Compound & Space group & Case & Functional & Remark & Calculated band gap [eV] & observed \\
\hline
Nd$_{3}$Ga$_{3}$Ge$_{2}$O$_{10}$S$_{3}$ & P$\bar{6}$2c, No. 190 & on the r2SCAN structure & HSE06 hybrid DFT & 4f levels left out & 4.59 & - \\
rutile titania & P4$_{2}$/mnm, No. 136 & on the r2SCAN structure & HISS & - & 4.10 & band gap = 3.0 eV (rutile, bulk) \\
Cs$_{3}$Sb$_{2}$I$_{9}$ (cesium antimony iodide) & P$\bar{3}$m1, No. 164 & - & SCAN & - & 1.52 & band gap = 1.95 eV (layered polymorph, powder, UV-vis reflectance) \\
Na$_{2}$SO$_{3}$ (sodium sulphite) & P$\bar{3}$, No. 147 & - & r²SCAN0 & - & 7.56 & - \\
BaHgSe2 & Pmc21 & on the r2SCAN+rVV10 structure & an optimally tuned hybrid with spin-orbit coupling & - & 1.83 & band gap = 1.56 eV (optical diffuse reflectance spectroscopy) \\
Bi$_{2}$Hg$_{3}$S$_{2}$Cl$_{8}$ & C2/m, No. 12 & on the r2SCAN+rVV10 structure & CAM-B3LYP & - & 6.78 & band gap = 3.26 eV (optical measurement) \\
Na$_{2}$In$_{2}$GeS$_{6}$ & Cc, No. 9 & on the r2SCAN+rVV10 structure & r²SCAN0 & - & 4.34 & band gap = 3.17 eV (powder, 298 K, UV-vis diffuse reflectance) \\
YCrO$_{4}$ (yttrium chromate(V)) & I4$_{1}$/amd, No. 141 & - & DFT-LDA & - & 0.00 & - \\